Compound  Symmetry  System  Theory  Remark  Highest phonon wavenumber at q = 0 (without LO–TO splitting) [cm^-1]  lab value
wurtzite BP  P63mc  +1% biaxial strain in the (0001) plane  GFN1-xTB (tight binding)  without LO-TO splitting  777  unstrained BP (zinc blende, F-43m): highest zone-centre phonon = 794 cm⁻¹ (300 K, Raman scattering)